Dy3AlS6 in Cmc21 was studied in r²SCAN, where its atomic volume equals 22.7 Å³/atom.
K2Cd3GeAs4 in P-3m1 was studied in r²SCAN, where its atomic volume equals 27.0 Å³/atom.
Within r2SCAN+U, Ba4Mo3O10 in I4/mmm is found to have an atomic volume of 14.6 Å³/atom.
La4GeAsTe2 in P2/m was studied in r²SCAN, where its atomic volume equals 32.5 Å³/atom.
Na6CrF12 in P-1 was studied in r²SCAN, where its atomic volume equals 13.6 Å³/atom.
ZrTa2N4 in Cmcm was studied in r²SCAN, where its atomic volume equals 11.2 Å³/atom.
Within HSE06, Cu2SiSeS2 in Imm2 is found to have an atomic volume of 18.9 Å³/atom.
Within r2SCAN+rVV10, wurtzite ZnSe in P63mc is found to have an atomic volume of 22.4 Å³/atom. Experiment gives it a volume of 22.39 Å³/atom (diffraction).
Within r2SCAN+rVV10, B8 BeSe is found to have an atomic volume of 14.7 Å³/atom.
Within r²SCAN, TaPt2 in Immm is found to have an atomic volume of 15.8 Å³/atom. In experiments on TaPt2 (Cmcm), the volume is 15.90 Å³/atom (diffraction).
Within r2SCAN+rVV10, K3In4Bi4 in C2/m is found to have an atomic volume of 34.6 Å³/atom.
CuGa2AsTe2 in I-4m2 was studied in r²SCAN, where its atomic volume equals 25.7 Å³/atom.
Within r2SCAN+rVV10, Mg2Cd2Te3Se in P-4m2 is found to have an atomic volume of 32.0 Å³/atom.
LiPrTe in P4/nmm was studied in r²SCAN, where its atomic volume equals 25.6 Å³/atom.
Zn2GeSiAs4 in I-4 was studied in HSE06, where its atomic volume equals 22.2 Å³/atom.
Bi2MgTe4 in R-3m was studied in r2SCAN+rVV10, where its atomic volume equals 32.6 Å³/atom.
YScSe3 in Pnma was studied in r²SCAN, where its atomic volume equals 24.3 Å³/atom.
Within HSE06+D3, InVO4 in Cmcm is found to have an atomic volume of 13.2 Å³/atom. Measurements on it find a volume of 13.53 Å³/atom (diffraction).
Within HSE06, weberite-type La3TaO7 is found to have an atomic volume of 15.0 Å³/atom.
Na2Sn4O9 in P-3c1 was studied in r²SCAN, where its atomic volume equals 12.3 Å³/atom.
Within r2SCAN+U+rVV10, CrTaO5 in P4/n is found to have an atomic volume of 12.6 Å³/atom.
Within r²SCAN, ScTi2Ga4 in I4/mmm is found to have an atomic volume of 16.8 Å³/atom.
Within r²SCAN, La3Sc2Ga3O12 in Ia-3d is found to have an atomic volume of 13.3 Å³/atom.
Within r²SCAN, Y5SeS4 in I4/m is found to have an atomic volume of 21.7 Å³/atom.